Computed values

MgHf2C in R3m; HSE06 hybrid DFT; DOS within ~0.2 eV of EF 0.452 states/eV per atom; mean magnitude of the group velocity on the Fermi surface 4.552 10⁵ m/s
WRuIr2O8 in Cmm2, +3% [100] uniaxial strain; SCAN; DOS within ~0.4 eV of EF 0.438 states/eV per atom
C2H6N10O2 in P-1, under biaxial strain of +2% in the (001) plane; rVV10; ΔE vs. the undeformed cell 1.323 meV/atom; avg. in-plane stress (+ = tension) 1.115 GPa
Rb2Al2BiAsH2 in Pm, -1.6% uniaxial strain along [010]; HSE06 hybrid DFT; calculated band-gap energy 2.0 eV
Co4Pt5In in P4/mmm; DFT (PBEsol); net spin moment 0.9 μB/atom
AuTePSe in R3m; HSE06 hybrid DFT (remark: doubtful: it includes the strain energy of another functional's geometry); ΔHf 0.2 eV/atom
β-InSe in P63/mmc, +2% uniaxial strain along [0001], other dimensions held; DD-r2SCANH; calculated minimum vertical band gap 1.700 eV [experiment: unstrained InSe (P63/mmc): band gap = 1.27 eV (300 K, optical absorption)]
γ′-TiCo3, +2.4% [111] uniaxial strain, lateral dimensions fixed; DFT (PBEsol) (remark: doubtful); net spin moment 0.7 μB/atom
Te2AsPCl2 in Cm; PET-MAD-S 1.6+D3(BJ) (machine-learned potential); bulk modulus B 18 GPa
In4C2SSe in I-4; r2SCAN meta-GGA; bulk modulus B 84 GPa
NbAs2 in C2/m, started as C2; DFT (PBEsol); bulk modulus B 139 GPa
hexagonal tungsten disilicide; HSE06 hybrid DFT; calculated band-gap energy 0.5 eV [experiment: WSi2 (hexagonal, P6222): band gap = 0.4 eV (film, thermal gap from intrinsic region above 800 K, metastable phase, sheet resistivity vs temperature)]
TaNi4Al5 in P4/mmm, +1.5% biaxial strain in the (001) plane; r2SCAN meta-GGA; DOS within ~0.2 eV of EF 0.391 states/eV per atom; avg. in-plane stress (+ = tension) 3.531 GPa
In3Se2S2 in C2/m; BEEF-vdW; calculated band-gap energy 0.0 eV
nickel oxide in Fm-3m; WC (remark: not the ground state); net spin moment 0.8 μB/atom
SnGe12Si in R3m, at 4 GPa; HSE06 hybrid DFT; calculated minimum vertical band gap 0.381 eV